With r2SCAN+rVV10, we obtain for Ta7Cr [I4/mmm, No. 139] a V/N of 17.1 A^3/atom.

Calculations on Ca2Pt2Hg [Immm] with DFT-r2SCAN yield a V/N of 22.3 A^3/atom.

Calculations on LiO2Br [P4_2/ncm, No. 138] (under biaxial strain of -1.2% in the (001) plane) with r2SCAN+D3(BJ) yield a V/N of 13.7 A^3/atom.

With MACE-MPA-0 (machine-learned potential), we obtain for AlGeTaO6 [P4_2nm, No. 102] a V/N of 10.3 A^3/atom.

With DFT-r2SCAN, we obtain for Ta2Pt [I4/mcm, No. 140] a V/N of 17.6 A^3/atom.

Calculations on PbGe3O8 [Immm] with DFT-PBEsol yield a V/N of 10.6 A^3/atom.

With vdW-DF2, we obtain for HgMoF6 [Fm-3m] a V/N of 33.9 A^3/atom.

Calculations on ZrSiO4 [I41/amd] (+1% biaxial strain in the (110) plane) with rigid-ion Morse (force field) yield a V/N of 11.0 A^3/atom. As measured, unstrained ZrSiO4 (I41/amd) has a volume of 10.99 Å³/atom (diffraction).

With rev-vdW-DF2, we obtain for GeAsSe [Pnna, No. 52] a V/N of 25.8 A^3/atom. Experimentally, GeAsSe (Pnna) has a volume of 24.94 Å³/atom (diffraction).

With PET-OMat-S (machine-learned potential), we obtain for La4BiAs2Te [Cmmm, No. 65] a V/N of 32.7 A^3/atom.

Calculations on SOCl2 [P2_1/c, No. 14] (at p = 1 GPa) with SevenNet-0+D3(BJ) (machine-learned potential) yield a V/N of 20.7 A^3/atom.

With PET-OMAD-S (machine-learned potential), we obtain for NbZr2Ru4Ge2Si2 [Immm] a V/N of 15.5 A^3/atom.